Task: estimate the DD-RSH-CAM result for Ag3Cs3As2 in R-3m, #166 (at the lattice parameters of Cs3Ag3P2).
Answer: theoretical energy band gap 2.28 eV

Task: estimate the SG4 result for NiPtY in Imma, #74.
Answer: theoretical energy band gap 0.00 eV

Task: estimate the DFT-HSE06 result for Cu3Zn5 in P4/mmm, #123.
Answer: density of states N(E) averaged over approximately EF ± 0.2 eV 0.184 states/eV per atom

Task: estimate the r2SCANh result for ordered Zr0.5Ti0.5Se2Br2 in C2, #5 (at the lattice parameters of ZrTiS4Br4).
Answer: theoretical lowest direct band-gap energy E_dir 1.776 eV

Q: What does PET-OMat-S (machine-learned potential) give for HgPtNbLi in F-43m, #216?
A: The vL (polycrystal) is 3.989 km s⁻¹, the vt (polycrystal) is 1.864 km s⁻¹ and the Debye temperature from elastic constants is 245.5 K.

Task: estimate the HSE12 result for HgIn4Sb4S in R3m (+1% uniaxial strain along [1-100]).
Answer: theoretical energy band gap 0.37 eV

Task: estimate the GW (G₀W₀@r2SCAN) result for Mg4Hg2SeTe5 in P3m1, #156 (-1.6% [11-20] uniaxial strain).
Answer: theoretical lowest direct band-gap energy E_dir 0.747 eV

Q: What does DFT-HSE06 give for Cu4Sn in I4/m (+1.6% biaxial strain in the (001) plane) (remark: without LO-TO splitting)?
A: The highest optical phonon frequency at Γ is 190 1/cm.

Task: estimate the MACE-MPA-0 (machine-learned potential) result for Cu3Ta in I4/mmm, #139 (at the lattice parameters of TaNi3).
Answer: lowest optical-branch frequency at the BZ center (negative for an imaginary mode) 116.3 1/cm

Measurements on Mg2SiO4 (spinel, Fd-3m) find a highest zone-centre phonon of 837 cm⁻¹ (powder, micro-Raman).
Q: What does DFT-r2SCAN give for dimagnesium silicate (Mg2SiO4) in I-42d, #122 (remark: without LO-TO splitting)?
A: The highest optical phonon frequency at Γ is 946 1/cm.

Task: estimate the TM result for 2H-CuYO2 in P63/mmc, #194 ((0001) biaxial strain, ε = -1%).
Answer: volume per atom 15.1 Å³ per atom

Task: estimate the DFT-PBEsol result for PbTa5 in Cmmm, #65.
Answer: Debye temperature from elastic constants 250.1 K

Q: What does AM05 give for CdSiN2 in R-3m, #166?
A: The volume per atom is 15.2 Å³ per atom.

Task: estimate the DFT-r2SCAN result for CaSrSb in I4/mmm, #139.
Answer: volume per atom 34.6 Å³ per atom

Q: What does r2SCAN+SOC give for ordered LaCuGe0.5Si0.5 in P4mm, #99?
A: The theoretical energy band gap is 0.00 eV.

Task: estimate the DFT-PBEsol result for YNb2Ni2 in I4/mmm (remark: without LO-TO splitting).
Answer: highest optical phonon frequency at Γ 260 1/cm